DFT results

With r²SCAN, we obtain for B2 ScRu in Pm-3m a bulk modulus K of 152 GPa.
Calculations on Co1 Fe1 in Cmmm with MACE-MPA-0 (machine-learned potential) yield a bulk modulus K of 205 GPa. Experiment gives Co1 Fe1 (Pm-3m) a bulk modulus of 188 GPa (300 K).
With MACE-MPA-0 (machine-learned potential), we obtain for Cd1 Mg1 O2 in P3m1 (at the lattice parameters of MgZnO2) a bulk modulus K of 203 GPa.
Calculations on Al1 Ga1 In2 S6 in P-6m2 with MACE-MPA-0+D3(BJ) (machine-learned potential) yield a bulk modulus K of 91 GPa.
Calculations on Ge1 Ir2 Pt2 Si3 in Pm with MACE-MPA-0 (machine-learned potential) yield a bulk modulus K of 203 GPa.
Calculations on TiAlSc2O6 in R32 with MACE-MPA-0 (machine-learned potential) yield a bulk modulus K of 148 GPa.
With PBEsol, we obtain for Hf1 N2 Zr1 in P4/mmm a bulk modulus K of 280 GPa.
With RPBE+D3, we obtain for wurtzite aluminium arsenide a bulk modulus K of 71 GPa. As measured, AlAs (zincblende, F-43m) has a bulk modulus of 74 GPa.